Calculated properties

AlAgS2 (space group No. 156) / PET-MAD-S 1.6 (machine-learned potential) / atomic volume 18.4 Å³ per atom [lab value: volume = 18.14 Å³/atom (diffraction)]
RbCsH2Br4 (space group No. 97) / PBEsol+D3 / atomic volume 31.5 Å³ per atom
ScMnAsO (space group P4/nmm) / r2SCAN+rVV10 / atomic volume 14.9 Å³ per atom
Ru3W (space group No. 194) / r2SCAN+rVV10 / atomic volume 13.9 Å³ per atom